First-principles data

hexagonal K₂NaAs in P6₃/mmc, no. 194 | r2SCAN+rVV10 | magnetic moment: 0.0 Bohr magnetons per atom
rhombohedral ordered Mg₀.₆Cd₀.₄O in R3̄m, no. 166 | r2SCAN | calculated density: 5.81 g/cm^3 | formation energy with respect to competing phases: 57 meV/atom | atomisation energy per atom: 4.38 eV/atom
orthorhombic AgFe₂OF₅ in Pmma, no. 51 | r2SCAN+U | E_f: -2.1 eV/atom
tetragonal FeGa₃ in P4₂/mnm, no. 136 | r2SCAN | volume per atom: 16 Å3/atom [observed: volume 16.07 Å³/atom (diffraction)]
orthorhombic CrMn₂SiC in Cmcm, no. 63 | PBEsol | E_f: -0.2 eV/atom
trigonal Zn₃Mo₂N₄ in P3m1, no. 156 | r2SCAN | E_f: -0.4 eV/atom
arsenopyrite-type RhP2 in P21/c | r2SCAN+rVV10 | E_f: -0.7 eV/atom
tetragonal CsInPo₂ in I4/mcm, no. 140 | r2SCAN+rVV10 | E_f: -0.7 eV/atom